Calculated properties

| compound | space group | case | experiment | method | theoretical smallest direct gap [eV] |
|---|---|---|---|---|---|
| BaZr$_{2}$O$_{5}$ | C2/m | - | - | r²SCAN+rVV10 | 3.871 |
| β-germanium(IV) nitride | P6$_{3}$/m | started as P63 | - | PBEsol | 2.118 |
| α-quartz SiO2 | P3221 | at 16 GPa | SiO2 (P42/mnm) at ambient pressure: optical gap 8.75 eV (single crystal, 290 K, optical absorption threshold) | GLLB-SC | 10.57 |
| LaAlO3 | P3m1 | on the lattice of GdAlO3 | unstrained LaAlO3 (perovskite, R-3c): band gap 5.6 eV | LDA | 3.244 |